DFT results

## hexagonal MnPdGe [P-62m, #189]
r2SCAN meta-GGA results
maximum atomic magnetic moment μ_max: 3.90 μ_B
volume magnetization μ_0M: 0.92 T
magnitude of the spin polarisation P at the Fermi energy: 1 %
energy of the lowest non-ferromagnetic order relative to the ferromagnetic state: 9 meV per magnetic atom
expt.: saturation moment per atom 1.167 μB (powder, 6 K, saturation magnetization)

## LaMn3V4O12 [Im-3]
r²SCAN+U results
maximum atomic magnetic moment μ_max: 3.67 μ_B
volume magnetization μ_0M: 1.11 T
energy of the lowest non-ferromagnetic order relative to the ferromagnetic state: 21.4 meV per magnetic atom

## hexagonal FeAl6Si2 [P-62m, #189]
r2SCAN meta-GGA results
maximum atomic magnetic moment μ_max: 1.00 μ_B
volume magnetization μ_0M: 0.00 T
magnitude of the spin polarisation P at the Fermi energy: 0.00 %
energy of the lowest non-ferromagnetic order relative to the ferromagnetic state: -13 meV per magnetic atom

## orthorhombic ScCoGe2 [Pbam, #55]
r2SCAN meta-GGA results
maximum atomic magnetic moment μ_max: 1.05 μ_B
volume magnetization μ_0M: 0.04 T
magnitude of the spin polarisation P at the Fermi energy: 5 %
energy of the lowest non-ferromagnetic order relative to the ferromagnetic state: -10 meV per magnetic atom

## triclinic MnGe15Te8Se8 [P1, #1]
r2SCAN meta-GGA results
maximum atomic magnetic moment μ_max: 4.34 μ_B
volume magnetization μ_0M: 0.00 T
energy of the lowest non-ferromagnetic order relative to the ferromagnetic state: -2 meV per magnetic atom

## ZrFeAl [Imma]
r2SCAN meta-GGA results
maximum atomic magnetic moment μ_max: 2.45 μ_B
volume magnetization μ_0M: 0.34 T
magnitude of the spin polarisation P at the Fermi energy: 1 %
energy of the lowest non-ferromagnetic order relative to the ferromagnetic state: 54 meV per magnetic atom

## orthorhombic Zr4CoN2 [Cmcm, #63]
r2SCAN meta-GGA results
maximum atomic magnetic moment μ_max: 0.94 μ_B
volume magnetization μ_0M: 0.00 T
magnitude of the spin polarisation P at the Fermi energy: 0.00 %
energy of the lowest non-ferromagnetic order relative to the ferromagnetic state: -5 meV per magnetic atom

## orthorhombic LiNi3Ga [Pnma, #62]
r2SCAN meta-GGA results
remark: the magnetic order is undecided
maximum atomic magnetic moment μ_max: 0.15 μ_B
volume magnetization μ_0M: 0.06 T
magnitude of the spin polarisation P at the Fermi energy: 4 %
energy of the lowest non-ferromagnetic order relative to the ferromagnetic state: 1 meV per magnetic atom

## orthorhombic K2Mn3F8 [Cmmm, #65]
r²SCAN+U results
maximum atomic magnetic moment μ_max: 4.22 μ_B
volume magnetization μ_0M: 0.00 T
energy of the lowest non-ferromagnetic order relative to the ferromagnetic state: -27 meV per magnetic atom

## cubic Sr6VO8 [Fm-3m, #225]
r2SCAN meta-GGA results
remark: the magnetic order is undecided
maximum atomic magnetic moment μ_max: 0.81 μ_B
volume magnetization μ_0M: 0.00 T
energy of the lowest non-ferromagnetic order relative to the ferromagnetic state: -1 meV per magnetic atom

## orthorhombic Ca2NbO4 [Pbam, #55]
r2SCAN meta-GGA results
maximum atomic magnetic moment μ_max: 0.41 μ_B
volume magnetization μ_0M: 0.00 T
energy of the lowest non-ferromagnetic order relative to the ferromagnetic state: -30 meV per magnetic atom

## 6H-BaTcO3
r²SCAN+rVV10 results
maximum atomic magnetic moment μ_max: 1.44 μ_B
volume magnetization μ_0M: 0.00 T
energy of the lowest non-ferromagnetic order relative to the ferromagnetic state: -310 meV per magnetic atom

## tetragonal Co8Si [I4/mmm, #139]
r2SCAN meta-GGA results
maximum atomic magnetic moment μ_max: 1.85 μ_B
volume magnetization μ_0M: 1.65 T
magnitude of the spin polarisation P at the Fermi energy: 50 %
energy of the lowest non-ferromagnetic order relative to the ferromagnetic state: 130 meV per magnetic atom

## hexagonal Hf2Mn3Ge [P63/mmc, #194]
r2SCAN meta-GGA results
maximum atomic magnetic moment μ_max: 3.15 μ_B
volume magnetization μ_0M: 0.00 T
magnitude of the spin polarisation P at the Fermi energy: 0.00 %
energy of the lowest non-ferromagnetic order relative to the ferromagnetic state: -75 meV per magnetic atom

## cubic Ba6Mg23 [Fm-3m, #225]
r²SCAN+rVV10 results
remark: the magnetic order is undecided
maximum atomic magnetic moment μ_max: 0.03 μ_B
volume magnetization μ_0M: 0.01 T
magnitude of the spin polarisation P at the Fermi energy: 1 %

## trigonal LaPa2O6 [P-3m1, #164]
HSE06 hybrid DFT results
remark: the magnetic order is undecided
maximum atomic magnetic moment μ_max: 0.72 μ_B
volume magnetization μ_0M: 0.09 T

## tetragonal Zr5Co4Ni [P4/mmm, #123]
r2SCAN meta-GGA results
maximum atomic magnetic moment μ_max: 1.54 μ_B
volume magnetization μ_0M: 0.00 T
magnitude of the spin polarisation P at the Fermi energy: 0.00 %
energy of the lowest non-ferromagnetic order relative to the ferromagnetic state: -7 meV per magnetic atom

## cubic NpGe3 [Pm-3m, #221]
r2SCAN meta-GGA results
maximum atomic magnetic moment μ_max: 3.36 μ_B
volume magnetization μ_0M: 0.00 T
magnitude of the spin polarisation P at the Fermi energy: 0.00 %
energy of the lowest non-ferromagnetic order relative to the ferromagnetic state: -193 meV per magnetic atom

## Li3Ni4CrO8 [C2/m]
r²SCAN+U results
maximum atomic magnetic moment μ_max: 2.00 μ_B
volume magnetization μ_0M: 0.42 T
magnitude of the spin polarisation P at the Fermi energy: 100 %
energy of the lowest non-ferromagnetic order relative to the ferromagnetic state: -24 meV per magnetic atom

## triclinic Hg7Cd4PdTe8S4 [P1, #1]
r²SCAN+rVV10 results
maximum atomic magnetic moment μ_max: 0.60 μ_B
volume magnetization μ_0M: 0.00 T
energy of the lowest non-ferromagnetic order relative to the ferromagnetic state: -22 meV per magnetic atom

## trigonal Co4Al5Si [P3m1, #156]
r2SCAN meta-GGA results
remark: the magnetic order is undecided
maximum atomic magnetic moment μ_max: 0.39 μ_B
volume magnetization μ_0M: 0.10 T
magnitude of the spin polarisation P at the Fermi energy: 24 %
energy of the lowest non-ferromagnetic order relative to the ferromagnetic state: 1 meV per magnetic atom

## MnCrO3(SeO3) [P21]
r²SCAN+U+rVV10 results
maximum atomic magnetic moment μ_max: 4.15 μ_B
volume magnetization μ_0M: 0.00 T
energy of the lowest non-ferromagnetic order relative to the ferromagnetic state: -9 meV per magnetic atom

## CoTa2O6 [P42/mnm]
HSE06 hybrid DFT results
maximum atomic magnetic moment μ_max: 2.64 μ_B
volume magnetization μ_0M: 0.00 T
energy of the lowest non-ferromagnetic order relative to the ferromagnetic state: -2 meV per magnetic atom

## tetragonal La2Y2O [P4/mmm, #123]
r2SCAN meta-GGA results
maximum atomic magnetic moment μ_max: 0.17 μ_B
volume magnetization μ_0M: 0.08 T
magnitude of the spin polarisation P at the Fermi energy: 3 %